Computed values

1. TiIn (Pm-3m, cubic), using the HfIn cell parameters: PBEsol net spin moment 0.40 μB/atom
2. Rb4MoS4 (P-43m, cubic): LDA net spin moment 0.23 μB/atom
3. Fe3N4 (Fd-3m): r²SCAN net spin moment 0.50 μB/atom
4. Mn5Se8 (C2/m, monoclinic): RPBE net spin moment 0.18 μB/atom
5. FeCl2 (P42/mnm), -2.4% biaxial strain in the (001) plane: PBE (remark: not the ground state) net spin moment 1.33 μB/atom [expt.: unstrained FeCl2 (R-3m): saturation moment per atom 1.467 μB (single crystal, in a saturating field, 4.2 K, saturation magnetisation above the metamagnetic transition)]
6. Nb2CoAl (F-43m, cubic): PW91 net spin moment 0.47 μB/atom
7. Ni (Fm-3m): PBE net spin moment 0.63 μB/atom [expt.: saturation moment per atom 0.61 μB (fcc)]
8. NaNdO2 (I41/amd): PBEsol+U (remark: not the ground state; doubtful: the cell isn't fully relaxed) net spin moment 0.75 μB/atom
9. MnNiP2S6 (C2), +2.4% biaxial strain in the (001) plane: rev-vdW-DF2 net spin moment 0.30 μB/atom
10. LaBiCr2O6 (R3, rhombohedral), at a pressure of 5 GPa: LDA+U net spin moment 0.00 μB/atom
11. rutile CoF2, (001)-plane biaxial strain: -1.5%: PBE net spin moment 0.00 μB/atom
12. CdMnSe2 (P3m1, trigonal), using the CdZnSe2 cell parameters: PBEsol net spin moment 1.25 μB/atom
13. NiHI (P6_3/mmc, hexagonal), using the VHI cell parameters: LDA net spin moment 0.00 μB/atom
14. FeCo3Ni (R3m, rhombohedral): r²SCAN net spin moment 1.80 μB/atom
15. Na3Fe3TiO8 (P2/m, monoclinic): r²SCAN net spin moment 0.33 μB/atom
16. Nb2WMoO8 (C2/m): PBE+U net spin moment 0.14 μB/atom